Compound & Symmetry & Case & Functional & Remark & Result & lab value \\
\hline
cadmium manganese telluride (CdMnTe$_{2}$) & R$\bar{3}$m & - & RPBE & - & density of states within about 0.4 eV of the Fermi level 0.352 states/eV per atom; largest spin moment on one atom 4.223 μB & - \\
CoSb$_{6}$Te$_{2}$ & P$\bar{6}$2m & - & LDA & - & lattice constant a 8.250 Å; lattice constant c 3.847 Å; density 7.650 g/cm³; mean distance to the nearest neighbour 2.874 Å & - \\
Ga$_{2}$Sb$_{2}$Se$_{3}$Te$_{3}$ & Cm & - & PBE+D3(BJ) & - & density 6.368 g/cm³; mean distance to the nearest neighbour 2.792 Å; lattice constant a 6.915 Å; lattice constant b 4.007 Å; lattice constant c 19.00 Å; β of the conventional cell 96.61 ° & - \\
SnGe$_{6}$Si$_{3}$ & Cm & uniaxial strain ∥ [100]: +2.4% & r²SCAN+rVV10 & - & computed band gap 0.22 eV & - \\
Cr3Si-type V$_{3}$Au & - & - & LDA & - & density of states within about 0.2 eV of the Fermi level 1.767 states/eV per atom & - \\
ZrSiC2 & P63mc & - & PBE & - & hole mass (harmonic mean over directions) 0.691 m_e & - \\
strontium calcium zirconium oxide (SrCaZr$_{2}$O$_{6}$) & Imm2 & at p = 20 GPa & LDA & - & lattice constant a 5.505 Å; lattice constant b 7.700 Å; lattice constant c 5.583 Å; density 5.699 g/cm³; mean distance to the nearest neighbour 2.065 Å; shortest distance from O to its first shell of neighbours 2.013 Å & - \\
Ge$_{5}$C & P$\bar{6}$2m & +2% isotropic strain within the (0001) plane & LDA & - & density of states within about 0.4 eV of the Fermi level 0.100 states/eV per atom & - \\
double perovskite LiLa$_{2}$RuO$_{6}$ & - & uniaxial strain ∥ [010]: +1.5% & PBE & not the ground state & largest spin moment on one atom 1.474 μB; energy relative to the unstrained cell 0.652 meV/atom; uniaxial stress, positive in tension 1.085 GPa & unstrained LiLa2RuO6 (P21/c): ordered moment 2.2 μB (for Ru, give or take 0.2, by neutron diffraction) \\
magnesium oxide (MgO) & - & +2.4% biaxial strain in (001), no Poisson relaxation & PBE & - & mean electron mass 0.33 m_e & - \\
tantalum niobium nitride (TaNbN$_{2}$) & P3m1 & - & rSCAN & - & volume 10.6 Å³/atom & - \\
Ti$_{2}$CN & P4/mmm & uniaxial strain ∥ [100]: +1% & PET-OMat-S (machine-learned potential) & - & energy relative to the unstrained cell 1.256 meV/atom; uniaxial stress, positive in tension 4.068 GPa & - \\
molybdenum telluride (MoTe$_{2}$) & - & two-dimensional crystal, in-plane strain: -1.2%, biaxial & HSE06 & doubtful: it includes the strain energy of another functional's geometry & energy relative to the unstrained cell -2.571 meV/atom & - \\
rock-salt ZnO & Fm-3m & -0.8% biaxial strain in the (001) plane & PBEsol & - & volume 9.7 Å³/atom & unstrained ZnO (P63mc): volume 11.90 Å³/atom (293 K, diffraction) \\
CuSbCl$_{4}$ & P2/m & - & MACE-MPA-0+D3(BJ) (machine-learned potential) & - & energy of formation -0.81 eV/atom & - \\
CdHgPBr & Pmm2 & uniaxial strain ∥ [010]: +1% & MACE-MPA-0 (machine-learned potential) & - & lowest optical phonon at the zone centre (negative if imaginary) 47.23 cm⁻¹ & - \\